Computed values

formula & space group & case & method & remark & result & observed \\
\hline
Sc4TcGa & P21/m & - & DFT (r2SCAN) & - & net magnetic moment μ 0.00 μB/atom & - \\
F48 Ge3 S8 Tc1 & C2/m, No. 12 & - & r²SCAN+rVV10 & - & volumetric mass density 2.90 g/cm^3; formation energy with respect to competing phases 2 meV atom⁻¹; atomization energy per atom 3.51 eV per atom & - \\
Mg$_{3}$CdS$_{4}$ & P$\bar{4}$3m & Na$_\text{Mg}$ & the study of a defect (r²SCAN, along one configuration coordinate) & - & full width at half height of the defect luminescence band at room temperature 0.44 eV; defect Huang-Rhys factor S 20.1 & - \\
monoclinic Sm$_{2}$O$_{3}$(20$\bar{1}$) & - & - & HSE06, as a correction to r²SCAN & 4f levels left out & ionization potential from the HSE06 hybrid functional 6.91 eV; E$_{vac}$ − E$_{C}$ (HSE06) 1.64 eV & - \\
PrThCo$_{4}$ & F$\bar{4}$3m & spin polarisation off & DFT (r2SCAN) & - & volumetric mass density 10.87 g/cm^3; DOS at the Fermi level 0.979 per eV per atom & - \\
HfCd$_{7}$In$_{16}$Ge$_{8}$As$_{32}$ & I$\bar{4}$2m & - & r²SCAN+rVV10 & - & rigidity modulus 26 GPa; E-modulus 68 GPa & - \\
Ga2SnBr6 & R3 & - & HSE06+D3 & - & calculated electronic band gap 3.16 eV & - \\
Ni$_{25}$Si$_{9}$ & P$\bar{3}$ & - & DFT (LDA) & - & B$_{0}$ 246 GPa & - \\
Ta$_{2}$NiP(012) & P2$_{1}$/m & spin polarisation off & DFT (r2SCAN) & - & surface energy γ 2.28 J m⁻² & - \\
CaTb$_{2}$Se$_{4}$(111) & P2/m & - & r²SCAN+rVV10 & 4f levels left out & EA (semi-local DFT) 3.93 eV; semi-local DFT ionization potential (IP) 5.32 eV & - \\
hexagonal BN & - & Fe$_\text{B}$ & r²SCAN+rVV10, against HSE06's band edges & - & donor ionization energy 4.28 eV; acceptor ionization energy 3.73 eV; deepest defect energy level (above the VBM or below the CBM, whichever is closer) 1.78 eV; photon energy ħω_max at the maximum of the defect emission band 3.22 eV; classical barrier for nonradiative carrier capture 5.08 eV & - \\
MgCd$_{3}$Se$_{4}$ & I$\bar{4}$2m & - & r²SCAN+rVV10 & - & V/N 27.8 Å^3/atom & - \\
Ca3Ni2Ge3 & Cmcm & (010) surface, no spin & DFT (PBEsol) & - & electron work function 2.52 eV & - \\
BaTa$_{2}$O$_{6}$ & P$\bar{3}$1m & - & an estimate of Ce³⁺'s light (r²SCAN+U ΔSCF and a learned potential's force constants) & - & estimated Ce³⁺ Stokes shift 0.14 eV; predicted full width at half maximum of each of the two Ce³⁺ emission sub-bands at room temperature 154 meV & - \\
Ba2SnO4 & P4/mmm & - & hybrid DFT (HSE06) & - & calculated electronic band gap 3.16 eV & - \\
Pb$_{16}$MnZr$_{15}$O$_{48}$ & P1 & - & DFT (r2SCAN) & the magnetic order is undecided & maximum on-site magnetic moment 2.49 Bohr magnetons; magnetisation μ$_{0M}$ 0.03 T; energy advantage of parallel spin alignment over the best alternative arrangement 0.0 meV per magnetic atom & - \\
In6TeO12 & R-3 & (0001) surface & DFT (r2SCAN) & - & surface energy γ 0.84 J m⁻² & - \\
NbIrGe & Pnma & He$_\text{i}$ & DFT (r2SCAN) & - & change in total magnetic moment of the cell on adding one He atom 0.00 Bohr magnetons & - \\
As2Te2Se & R-3m & Fe on As's site & r²SCAN+rVV10, against HSE06's band edges & relaxed again to a volume 8% larger than its try's & acceptor ionization energy 0.46 eV; deepest defect energy level (above the VBM or below the CBM, whichever is closer) 0.36 eV & - \\
N-phase NaNbO$_{3}$ & - & - & hybrid DFT (HSE06) & - & calculated minimum direct band gap 4.32 eV & NaNbO3 (Pbcm): smallest direct gap = 4.45 eV (295 K, spectroscopic ellipsometry) \\
Sc5Ti3N8 & R-3m & neutral N vacancy & DFT (r2SCAN) & - & net magnetic moment of the vacancy supercell relative to the pristine supercell 0.00 Bohr magnetons & - \\
Ce$_{2}$Ni$_{4}$AlSi$_{3}$ & P$\bar{4}$m2 & - & DFT (r2SCAN) & - & enthalpy of formation -0.78 eV per atom & - \\
Nd$_{2}$Mn$_{4}$Ir$_{13}$ & R3m & - & DFT (r2SCAN) & 4f moments left out & maximum on-site magnetic moment 3.94 Bohr magnetons; magnetisation μ$_{0M}$ 0.12 T; absolute spin polarisation at the Fermi level 9 %; energy advantage of parallel spin alignment over the best alternative arrangement -35 meV per magnetic atom & - \\
MgSbF$_{5}$(010) & P2$_{1}$/c & - & band alignment in G0W0 (on r²SCAN's bands) & about 1.0 eV more on a face of like energy & IP (G0W0) 7.78 eV; electron affinity χ of the lowest-energy surface from G_0W_0 0.15 eV & - \\